DFT-LDA gives Co₂B in I4/mcm, #140 (+0.8% biaxial strain in the (001) plane) a magnetic moment of 0.56 μB/atom. When Co2B (I4/mcm) is measured, the net moment is 0.54 μB/atom (at a low temperature, by magnetometry, on a single crystal).